Calculated properties

At the BLYP level, tetragonal NiCo₅Se₈ (I4̄m2, #119) shows a density of states within about 0.4 eV of the Fermi energy of 0.652 states/eV per atom.
At the PET-OMat-S (machine-learned potential) level, KZnSb (P63/mmc) shows a V/N of 32 Å³ per atom. Measurements on it find a volume of 31.24 Å³/atom (diffraction).
At the LDA level, β-tungsten diphosphide shows a density of states within about 0.4 eV of the Fermi energy of 0.183 states/eV per atom.
According to PBEsol, tetragonal Ga₂Co₂Y (I4/mmm, #139) has a density of states within about 0.2 eV of the Fermi energy of 0.590 states/eV per atom, an arithmetic mean of the Voigt and Reuss shear moduli of 49.82 GPa, a Hill Young's modulus EH of 132.0 GPa, an elastic stiffness constant C11 of 177.0 GPa, an elastic stiffness constant C12 of 101.6 GPa and an elastic stiffness constant C13 of 97.48 GPa.
At the r²SCAN level, a (010)-oriented surface of monoclinic AgRb₂Cl₇ (C2/m, #12) (10.3 Å slab) shows a conduction band minimum below the vacuum level of 6.3 eV.
At the HSE06 level, orthorhombic Ag₂W₂ZrHf (Imma, #74) (remark: doubtful: it includes the strain energy of another functional's geometry) shows a ΔH_mix relative to HfWAg (P4/nmm) and ZrWAg (P4/nmm) of 0.524 meV atom⁻¹.
At the DD-RSH-CAM level, a neutral oxygen interstitial defect in monoclinic Al₃GaIn₂Sb₆ (Pm, #6) (cell size N_atoms = 24) shows a calculated largest energy gap near the Fermi level of 1.097 eV and a calculated electronic gap between occupied and empty levels of 1.097 eV.
At the r²SCAN+D3(BJ)-ATM+SOC level, a 2D form of hexagonal TiTe₂ (titanium(IV) telluride) (P6₃mc, #186) (1-layer) shows a ΔEf of -0.7 eV/atom.
At the r²SCAN+D3(BJ) level, antimony-site yttrium in rhombohedral antimony tritelluride (R3̄m, #166) (sublattice concentration 1/14) shows a substitutional energy of -3.7 eV.
At the r²SCAN+SOC level, trigonal SnTe (tin monotelluride) (P3̄m1, #164) shows a density of states within about 0.4 eV of the Fermi energy of 0.191 states/eV per atom.
At the PBEsol level, tetragonal SnSr₂Sb₂ (P4/mbm, #127) shows a density of states within about 0.4 eV of the Fermi energy of 0.520 states/eV per atom.
At the PBEsol level, a (100)-oriented surface of tetragonal Zn₃Cd₂S₄Se (I4̄m2, #119) (3.9 Å slab) shows a mean nearest-neighbour distance of 2.307 angstrom, a film thickness t from the outermost nuclear positions of 2.794 angstrom and a minimum interatomic distance of 2.233 angstrom.
According to PET-MAD-S 1.6+D3(BJ) (machine-learned potential), monoclinic GaLaTeSe (Pm, #6) has a V/N of 27 Å³ per atom.
According to PBEsol, orthorhombic WNbTa₄P₆ (Imm2, #44) has a density of states within about 0.4 eV of the Fermi energy of 0.237 states/eV per atom.
According to r²SCAN, tetragonal CoTi₂ (I4/mmm, #139) has a density of states within about 0.4 eV of the Fermi energy of 0.828 states/eV per atom, a DOS spin polarization near EF of 7.04 % and a highest spin moment of any atom of 1.256 μ_B.
According to r²SCAN+rVV10, zinc-site iron (site 3 of 3) in monoclinic Zn₅S₂Se₃ (Cm, #8) (sublattice concentration 1/15) has a total spin magnetic moment of the cell of 4 μ_B and a highest spin moment of any atom of 3.377 μ_B.